According to PET-OMat-S (machine-learned potential), rutile chromium(IV) oxide (under biaxial strain of -2.4% in the (110) plane) has an atomic volume of 10 Å3/atom. Experimentally, unstrained CrO2 (P42/mnm) has a volume of 9.50 Å³/atom (diffraction).

According to GGA-PBEsol, Zn₂SeTe in R3m (under biaxial strain of +0.5% in the (0001) plane) has an atomic volume of 25 Å3/atom.

According to PET-OMat-S (machine-learned potential), AgCuBr₂ in P3m1 (under biaxial strain of +0.5% in the (0001) plane) has an atomic volume of 27 Å3/atom.

According to GGA-PBE, BaPbZr₂O₆ in P4/mmm has an atomic volume of 15 Å3/atom.

According to GFN1-xTB (tight binding), ZrSSe in P6̄m2 (remark: doubtful: it relaxed to a cell whose proportions differ from the given one's by over 8%) has an atomic volume of 22 Å3/atom.

At the SevenNet-0 (machine-learned potential) level, Al₂PAs in P3m1 (under biaxial strain of -3% in the (112̄0) plane) shows an atomic volume of 21 Å3/atom.

At the GGA-PBE level, Rb₂AuInBr₆ in Fm3̄m shows an atomic volume of 34 Å3/atom.

At the LDA level, Zr₄CoIr₃Sb₄ in P4̄3m shows an atomic volume of 20 Å3/atom.

At the optB86b-vdW level, InBN₂ in P6̄m2 shows an atomic volume of 14 Å3/atom.

At the GGA-PBEsol level, NiSi2 in I4/mcm shows an atomic volume of 12 Å3/atom. In experiments on NiSi2 (Fm-3m), the volume is 13.17 Å³/atom (diffraction).

According to EAM (force field), CoCuAl₃ in P3m1 (under biaxial strain of -1% in the (112̄0) plane) has an atomic volume of 16 Å3/atom.

At the GGA-PBE level, TiW in Cmmm shows an atomic volume of 16 Å3/atom.

According to GGA-PBEsol, Cu₂InAlTe₄ in I4̄ has an atomic volume of 28 Å3/atom.

At the GGA-PBEsol level, hexagonal-diamond Ge in P63/mmc shows an atomic volume of 23 Å3/atom. Experimentally, Ge (Fd-3m) has a volume of 22.63 Å³/atom (298 K, diffraction).

According to rigid-ion Morse (force field), Zr2GeO6 in P-3m1 has an atomic volume of 10 Å3/atom.

At the LDA level, BaSrNb₂O₆ in P4/mmm shows an atomic volume of 13 Å3/atom.

According to GGA-PBEsol, Nb₃WS₈ in Cmmm (pressurized to 6 GPa) has an atomic volume of 18 Å3/atom.

According to GGA-PBE, inverse Heusler Ti₂CoSi (under biaxial strain of -1% in the (001) plane) has an atomic volume of 14 Å3/atom.

According to GGA-PBE, SnGeSiS₆ in Cc (under biaxial strain of -1% in the (001) plane) has an atomic volume of 25 Å3/atom.

According to revPBE, SnSi₃ in P3̄m1 has an atomic volume of 24 Å3/atom.

At the GGA-PBE level, tetranickel nitride (Ni₄N) in P4̄3m (under biaxial strain of -1% in the (001) plane) shows an atomic volume of 11 Å3/atom.

At the GGA-PBEsol level, KInHf₂O₆ in I4̄2m (pressurized to 4 GPa) shows an atomic volume of 12 Å3/atom.

According to GGA-PBEsol, HfZr₂Ti₃N₆ in Cm (under biaxial strain of -3% in the (001) plane) has an atomic volume of 10 Å3/atom.

According to GFN1-xTB (tight binding), In2GaP3 in P3m1 has an atomic volume of 25 Å3/atom.